Calculated properties

## ordered La2Br2.5Cl0.5 (space group C2/m)
r2SCAN results
lattice parameter a: 18.70 Å
b-axis lattice constant: 4.072 Å
length of lattice vector c: 8.668 Å
density: 5.169 g/cm^3
average nearest-neighbor distance: 2.944 Å
interaxial angle β in the conventional cell: 105.3 degrees

## In2Al5Sb7 (space group P1)
r2SCAN results
lattice parameter a: 7.691 Å
b-axis lattice constant: 7.683 Å
length of lattice vector c: 15.99 Å

## Hf3TiO8 (space group Pm), Zr substituting for Hf (site 3 of 3), 1 in 12
HSE06 results
lattice parameter a: 5.521 Å
b-axis lattice constant: 3.300 Å
length of lattice vector c: 6.396 Å
mean dopant–neighbour distance over the 9 closest atoms: 2.240 Å
per-atom volume change ΔV/V_0: 0.130 %

## Co2PdNi2 (space group R3m), Li_Pd, 14.3% Li doping
PBEsol results
lattice parameter a: 2.518 Å
length of lattice vector c: 30.75 Å
mean dopant–neighbour distance over the 12 closest atoms: 2.551 Å
per-atom volume change ΔV/V_0: -1.349 %

## Co2FeSi (space group Fm-3m), Li substituting for Co, 1 in 16
PBEsol results
lattice parameter a: 5.549 Å
mean dopant–neighbour distance over the 8 closest atoms: 2.412 Å
per-atom volume change ΔV/V_0: -0.053 %

## eulytine (Bi4Si3O12), Co_Si, substituted fraction x = 1/6
r2SCAN results
lattice parameter a: 10.35 Å
mean dopant–neighbour distance over the 4 closest atoms: 1.777 Å
per-atom volume change ΔV/V_0: 1.266 %

## HfTaNb2S8 (space group C2/m)
r2SCAN+D3(BJ) results
lattice parameter a: 13.14 Å
b-axis lattice constant: 3.428 Å
length of lattice vector c: 11.88 Å
density: 5.554 g/cm^3
average nearest-neighbor distance: 2.466 Å
interaxial angle β in the conventional cell: 116.4 degrees

## YbAu3 (space group Pmmn)
PBEsol results
lattice parameter a: 4.938 Å
b-axis lattice constant: 5.890 Å
length of lattice vector c: 5.197 Å
density: 16.79 g/cm^3
average nearest-neighbor distance: 2.923 Å
closest atom–atom distance: 2.912 Å
lab value: a = 4.928, b = 5.98, c = 5.077 Å (diffraction, on the paper's own axes)